Simulation summary

Calculations on GaB5N5P (P3m1, No. 156) (under biaxial strain of -2.4% in the (0001) plane) with PBE yield a lattice constant a of 2.713 Å, a lattice constant c of 14.07 Å, a density of 4.161 g/cm³, a mean distance to the nearest neighbour of 1.615 Å, a shortest distance from P to its first shell of neighbours of 1.807 Å and a longest distance from P to its first shell of neighbours of 1.973 Å.
Calculations on InGaPSb (R3m) with PBE yield a lattice constant a of 4.303 Å, a lattice constant c of 21.06 Å, a density of 4.976 g/cm³ and a mean distance to the nearest neighbour of 2.512 Å.
Calculations on ordered Ge0.25Si0.75 (C2, No. 5) (under biaxial strain of -1.5% in the (001) plane) with PBEsol yield a lattice constant a of 7.648 Å, a lattice constant b of 6.623 Å, a lattice constant c of 7.797 Å, a density of 3.030 g/cm³, a mean distance to the nearest neighbour of 2.344 Å and a shortest distance from Ge to its first shell of neighbours of 2.368 Å.
Measurements on Mg (cph, P63/mmc) at ambient pressure find a = 3.21, c = 5.21 Å. Measurements on Mg (hex, P63/mmc) at ambient pressure find a density of 1.74 g/cm³. With PBE, we obtain for hcp magnesium (P6_3/mmc, No. 194) (under an applied pressure of 0.5 GPa) a lattice constant a of 3.187 Å, a lattice constant c of 5.146 Å, a density of 1.783 g/cm³, a mean distance to the nearest neighbour of 3.163 Å, a shortest distance from Mg to its first shell of neighbours of 3.163 Å and a longest distance from Mg to its first shell of neighbours of 3.187 Å.
Experimentally, Cu2ZnGeTe4 (I-42m) has a = 5.999 Å (reported as stannite, Cu/Zn disorder likely, X-ray diffraction) and a density of 6.067 g/cm³ (stannite, 300 K, X-ray). With r2SCAN, we obtain for stannite Cu2ZnGeTe4 a lattice constant a of 6.025 Å, a lattice constant c of 11.99 Å, a density of 5.919 g/cm³, a mean distance to the nearest neighbour of 2.580 Å, a shortest distance from Zn to its first shell of neighbours of 2.667 Å and a longest distance from Zn to its first shell of neighbours of 2.667 Å.
Calculations on ordered Ni2Ge0.5Sn0.5 (P-6m2, No. 187) with r2SCAN yield a lattice constant a of 4.127 Å, a lattice constant c of 5.134 Å, a density of 9.345 g/cm³, a mean distance to the nearest neighbour of 2.420 Å, a shortest distance from Ni to its first shell of neighbours of 2.383 Å and a longest distance from Ni to its first shell of neighbours of 2.724 Å.
Calculations on Cu2HfGeO6 (R3, No. 146) (under an applied pressure of 4 GPa) with PBEsol yield a lattice constant a of 5.054 Å, a lattice constant c of 13.86 Å, a density of 7.708 g/cm³, a mean distance to the nearest neighbour of 1.941 Å and a mean distance from the Cu site to its 3 nearest neighbours of 2.015 Å.
With PBE+U, we obtain for CsCuMnF5 (Imma) a lattice constant a of 6.713 Å, a lattice constant b of 7.726 Å and a lattice constant c of 10.74 Å.
With PBEsol, we obtain for ordered Si0.5Ge0.5 (P3m1, No. 156) a lattice constant a of 3.913 Å, a lattice constant c of 12.82 Å, a density of 3.934 g/cm³ and a mean distance to the nearest neighbour of 2.382 Å.
Calculations on Sn3CGe2 (I-4m2, No. 119) (under biaxial strain of +2.25% in the (001) plane) with PBE yield a lattice constant a of 4.204 Å, a lattice constant c of 17.34 Å, a density of 5.565 g/cm³, a mean distance to the nearest neighbour of 2.513 Å, a shortest distance from Ge to its first shell of neighbours of 2.642 Å and a longest distance from Ge to its first shell of neighbours of 2.648 Å.
Calculations on ordered Na0.25Li0.75H (Pmmm, No. 47) (under biaxial strain of +1.5% in the (100) plane) with PBE yield a lattice constant a of 2.971 Å, a lattice constant b of 4.336 Å, a lattice constant c of 6.142 Å, a density of 1.004 g/cm³, a mean distance to the nearest neighbour of 2.068 Å and a shortest distance from Li to its first shell of neighbours of 2.008 Å.
Calculations on ordered Ge0.5Si0.5C (R3m, No. 160) with PBEsol yield a lattice constant a of 3.155 Å, a lattice constant c of 15.46 Å, a density of 4.662 g/cm³, a mean distance to the nearest neighbour of 1.905 Å, a shortest distance from Ge to its first shell of neighbours of 1.948 Å and a longest distance from Ge to its first shell of neighbours of 1.988 Å.
Calculations on GaAl2BP4 (Pm, No. 6) (under biaxial strain of -2% in the (001) plane) with PBE yield a lattice constant a of 7.329 Å, a lattice constant b of 3.630 Å, a lattice constant c of 10.78 Å, a density of 2.992 g/cm³, a mean distance to the nearest neighbour of 2.185 Å and a shortest distance from P to its first shell of neighbours of 1.992 Å.
Calculations on HfTa2 (Fd-3m, No. 227) with PBEsol yield a lattice constant a of 7.746 Å, a density of 15.45 g/cm³ and a mean distance to the nearest neighbour of 2.896 Å.
Calculations on BaSrCuO3 (C2/m, No. 12) (C2/m-ordered, unlike-pair fraction 56%) with PBE yield a lattice constant a of 13.63 Å, a lattice constant b of 3.697 Å, a lattice constant c of 8.156 Å, a density of 5.703 g/cm³, a mean distance to the nearest neighbour of 2.199 Å and a β of the conventional cell of 107.5 °.
With PBEsol, we obtain for Ni3Cu4 (C2/m) (+1.5% uniaxial strain along [010]) a lattice constant a of 8.245 Å, a lattice constant b of 2.525 Å, a lattice constant c of 7.414 Å, a density of 9.296 g/cm³, a mean distance to the nearest neighbour of 2.463 Å and a shortest distance from Ni to its first shell of neighbours of 2.439 Å.
Calculations on In2AlAs3 (I-4m2, No. 119) with r2SCAN yield a lattice constant a of 4.210 Å, a lattice constant c of 17.91 Å, a density of 5.036 g/cm³ and a mean distance to the nearest neighbour of 2.556 Å.
In the lab, unstrained FePt3 (isoferroplatinum, Pm-3m) shows a density of 18.41 g/cm³ (calculated from X-ray cell). Calculations on FePt3 (P4/mmm) (+1.5% biaxial strain in the (001) plane) with PBEsol yield a lattice constant a of 3.924 Å, a lattice constant c of 3.756 Å, a density of 18.41 g/cm³, a mean distance to the nearest neighbour of 2.716 Å, a shortest distance from Fe to its first shell of neighbours of 2.716 Å and a longest distance from Fe to its first shell of neighbours of 2.775 Å.
When TiCu (P4/nmm) is measured, a = 3.108, c = 5.887 Å (diffraction). When TiCu (amorphous) is measured, the density is 6.25 g/cm³. With PBEsol, we obtain for γ-TiCu (P4/nmm, No. 129) a lattice constant a of 3.077 Å, a lattice constant c of 5.843 Å, a density of 6.690 g/cm³ and a mean distance to the nearest neighbour of 2.566 Å.
Calculations on TaNb5N6 (P-6m2, No. 187) (under biaxial strain of +1.2% in the (0001) plane) with PBE yield a lattice constant a of 3.016 Å, a lattice constant c of 16.62 Å, a density of 9.250 g/cm³, a mean distance to the nearest neighbour of 2.222 Å, a shortest distance from Ta to its first shell of neighbours of 2.222 Å and a longest distance from Ta to its first shell of neighbours of 2.222 Å.
Calculations on ordered GaTe0.5Se0.25S0.25 (P3m1, No. 156) (uniaxial [11-20] strain of -1.6%) with PBE+D3(BJ) yield a lattice constant a of 3.893 Å, a lattice constant c of 32.32 Å, a density of 5.100 g/cm³, a mean distance to the nearest neighbour of 2.492 Å, a shortest distance from S to its first shell of neighbours of 2.428 Å and a longest distance from S to its first shell of neighbours of 2.446 Å.
Calculations on PtAgCuAl (Pmmm, No. 47) (uniaxial [010] strain of -0.5%) with r2SCAN yield a lattice constant a of 3.585 Å, a lattice constant b of 3.868 Å, a lattice constant c of 4.154 Å, a density of 11.34 g/cm³, a mean distance to the nearest neighbour of 2.637 Å and a shortest distance from Cu to its first shell of neighbours of 2.637 Å.
In experiments on PdSe2 (distorted pyrite-type orthorhombic, Pbca), the density is 6.77 g/cm³. With r2SCAN, we obtain for palladium diselenide (Pa-3, No. 205) a lattice constant a of 6.237 Å, a density of 7.239 g/cm³ and a mean distance to the nearest neighbour of 2.465 Å.
In the lab, Cu3NbS4 (P-43m) shows a = 5.5 Å (294 K, diffraction). With PBEsol, we obtain for sulvanite copper niobium sulfide a lattice constant a of 5.426 Å, a density of 4.281 g/cm³ and a mean distance to the nearest neighbour of 2.316 Å.
Calculations on InAlO3 (Cm) with r2SCAN yield a lattice constant a of 12.02 Å, a lattice constant b of 3.092 Å, a lattice constant c of 6.404 Å, a density of 5.538 g/cm³, a mean distance to the nearest neighbour of 1.898 Å and a β of the conventional cell of 106.9 °.
With r2SCAN, we obtain for LaYAl2O6 (P4/mmm, No. 123) (under an applied pressure of 4.5 GPa) a lattice constant a of 3.709 Å, a lattice constant c of 7.417 Å, a density of 6.148 g/cm³, a mean distance to the nearest neighbour of 1.997 Å, a shortest distance from Y to its first shell of neighbours of 2.584 Å and a longest distance from Y to its first shell of neighbours of 2.623 Å.
In the lab, ZnSiN2 (Pna21) shows a = 5.246, b = 6.28, c = 5.022 Å (powder XRD, on the paper's own axes). With PBE, we obtain for orthorhombic ZnSiN2 (Pna21) a lattice constant a of 5.282 Å, a lattice constant b of 6.305 Å, a lattice constant c of 5.069 Å, a density of 4.779 g/cm³ and a mean distance to the nearest neighbour of 1.827 Å.
Measurements on unstrained SiC (10H, P3m1) find a = 3.08, c = 25.18 Å. Measurements on unstrained SiC (moissanite, P63mc) find a density of 3.22 g/cm³ (single crystal). With r2SCAN, we obtain for 10H-silicon carbide (P3m1, No. 156) (uniaxial [1-100] strain of +3.6%) a lattice constant a of 3.156 Å, a lattice constant c of 25.11 Å, a density of 3.140 g/cm³, a mean distance to the nearest neighbour of 1.892 Å, a shortest distance from Si to its first shell of neighbours of 1.889 Å and a longest distance from Si to its first shell of neighbours of 1.929 Å.
With r2SCAN, we obtain for ordered PbZr0.5Ti0.5O3 (Pmm2, No. 25) a lattice constant a of 4.030 Å, a lattice constant b of 7.975 Å, a lattice constant c of 4.300 Å, a density of 7.805 g/cm³, a mean distance to the nearest neighbour of 2.039 Å and a shortest distance from Zr to its first shell of neighbours of 1.967 Å.
With PBE+D3(BJ), we obtain for AuScCl4 (C2/m, No. 12) a lattice constant a of 11.71 Å, a lattice constant b of 3.726 Å, a lattice constant c of 7.186 Å, a density of 4.077 g/cm³, a mean distance to the nearest neighbour of 2.524 Å and a β of the conventional cell of 94.31 °.
With PBE, we obtain for WTi3Si4 (Pm, No. 6) (under an applied pressure of 7.5 GPa) a lattice constant a of 4.901 Å, a lattice constant b of 3.641 Å, a lattice constant c of 6.300 Å, a density of 6.496 g/cm³, a mean distance to the nearest neighbour of 2.444 Å and a shortest distance from Ti to its first shell of neighbours of 2.500 Å.
Calculations on CaEuZn3Ge6 (Cmcm, No. 63) with PBE+U yield a lattice constant a of 5.961 Å, a lattice constant b of 25.32 Å and a lattice constant c of 5.979 Å.